DFT results

## Li3Al2 in R-3m
RPBE results
volume per atom: 16.7 Å3/atom

## LiBeSb in P4/nmm
DFT-PBEsol results
Debye temperature derived from elastic moduli: 295.4 K

## rock-salt SrTe in Fm-3m
DFT (LDA) results
VRH shear modulus G: 23.77 GPa
Young's modulus E in the Hill approximation: 59.39 GPa
c11: 97.22 GPa
c12: 10.55 GPa
c44: 15.53 GPa

## SrZn₂Sb₂ in #164, biaxially strained by +4.5% in the (0001) plane, cell otherwise fixed
DFT-PBE results
strain energy: 32.98 meV per atom
average in-plane normal stress (+ tensile, − compressive): 3.797 GPa

## lithia in #225, at a pressure of 8 GPa
DFT-PBEsol results
remark: without LO-TO splitting
highest phonon wavenumber at q = 0 (without LO–TO splitting): 586 cm^-1
measured: Li2O (antifluorite, Fm-3m) at ambient pressure: highest zone-centre phonon = 520 cm⁻¹ (powder, Raman spectroscopy)

## NaCl-type strontium sulphide, (111)-plane biaxial strain: +4.5%
GW (G0W0 from PBE) results
calculated direct gap Eg,dir: 4.425 eV
measured: unstrained SrS (NaCl type, Fm-3m): smallest direct gap = 4.83 eV (single crystal, 2 K, direct gap at X point)

## 2H-CuInO2 in P63/mmc, at 8 GPa
DFT (LDA) results
calculated VBM–CBM gap: 0.67 eV

## AlB2-type TiB2 in P6/mmm
DFT-PBEsol results
bulk resistivity at room temperature: 6.4 micro-ohm cm
measured: resistivity = 7.4 μΩ cm (polycrystal, 99% dense, 298 K, four-point ac impedance)